[r²SCAN+rVV10] hexagonal RbClO4 (P6222): average volume per atom = 22 Å³/atom; vs experimental value: RbClO4 (Pnma): volume 16.82 Å³/atom (diffraction)
[DFT (r2SCAN)] Na4Pd2Pt2InGa (P2/m): bulk modulus B = 46 GPa
[r²SCAN+rVV10] rhombohedral Cs2Ag3Cu3Ge8Si6S24 (R3), neutral V_Ge, Ge-rich: ΔE_f = 2.2 eV
[r²SCAN+rVV10] orthorhombic Li2Te·2H2O(1 1 0) (Cmmm): ionization potential (IP) = 5.0 eV
[DFT (r2SCAN)] orthorhombic MgZn4Se5 (Imm2): formation energy = -0.9 eV atom⁻¹
[DFT (r2SCAN)] LiThCu4 (Cmmm), (131) surface: work function Φ = 3.5 eV
[r²SCAN+rVV10] monoclinic Hg2ZnSe3 (Cc): net spin moment = 0.0 μ_B/atom
[DFT (PBEsol)] cubic W4Ir4In3Ga(1 1 0) (P-43m): surface energy σ = 2.0 J/m^2
[hybrid DFT (HSE06)] monoclinic BiAs2P7 (P21/c): average volume per atom = 29 Å³/atom
[hybrid DFT (HSE06)] rhombohedral NaLa3CdO6 (R-3c): theoretical band gap E_g = 4.9 eV
[DFT (r2SCAN)] P4O6 (Cmcm), (221) surface: surface energy σ = 0.0 J/m^2
[the study of a defect (r²SCAN, against HSE06's band edges)] monoclinic LiCu2Cd4Ga3Se10 (C2), In_Cd: mid-gap defect formation energy in the most favourable chemical-potential limit = -0.60 eV
[DFT (r2SCAN)] CaZr20Nb6N27 (C2/m): formation energy = -1.8 eV atom⁻¹
[DFT (r2SCAN)] rhombohedral CuCrO2(01-12) (R-3m): ionization potential (IP) = 4.7 eV
[DFT (r2SCAN)] tetragonal Nb2CrB2 (P4/mbm): formation energy = -0.7 eV atom⁻¹
[DFT (r2SCAN)] monoclinic HgF2·H2O (P21/c): shear modulus = 11 GPa, Young's modulus E = 28 GPa
[DFT (LDA)] hexagonal Hf3TaMo4C8 (P63/mmc), compare: mixture: LDA equilibrium volume = 10.65 Å³/atom, formation energy in the local density approximation = -0.578 eV atom⁻¹
[DFT (r2SCAN)] TlCrGeSeS3 (P-1), elements: metals: formation energy of the most stable exchange antisite pair = 1.88 eV
[r²SCAN, with faces that a learned potential relaxed and DFT didn't] trigonal LiHgSn2P2 (P-3m1), face: (0 0 1): 5 nm particle formation energy from slabs optimized with a machine learning potential rather than DFT = -0.075 eV atom⁻¹
[HSEsol] monoclinic Cs7LiPt4Br8Cl16 (P2): formation energy = -1.3 eV atom⁻¹
[DFT (r2SCAN)] monoclinic Ti4NbOs (C2/m): bulk modulus B = 159 GPa
[DFT (r2SCAN)] cubic TlGdSe2 (Fd-3m): bulk modulus B = 46 GPa
[DFT (r2SCAN)] orthorhombic HfTiO4 (Pca21): bulk modulus B = 155 GPa; vs experimental value: HfTiO4 (columbite-type (alpha-PbO2), disordered cations, Pbcn): bulk modulus 147 GPa (ceramic, 300 K, high-pressure x-ray diffraction)
[hybrid DFT (HSE06)] hexagonal BaLaBeO3F (P-6m2): theoretical E_g^dir = 3.91 eV